| compound | space group | case | method | calculated E_gap [eV] | lab value |
|---|---|---|---|---|---|
| Ru2GeSi | P21 | at 4.5 GPa | LDA | 0.2 | RuSi0.5Ge0.5 (alloy, P213) at ambient pressure: band gap = 0.2 eV (electrical transport) |
| LuYO3 | P3m1, No. 156 | using the LaYO3 cell parameters | revPBE | 3.5 | - |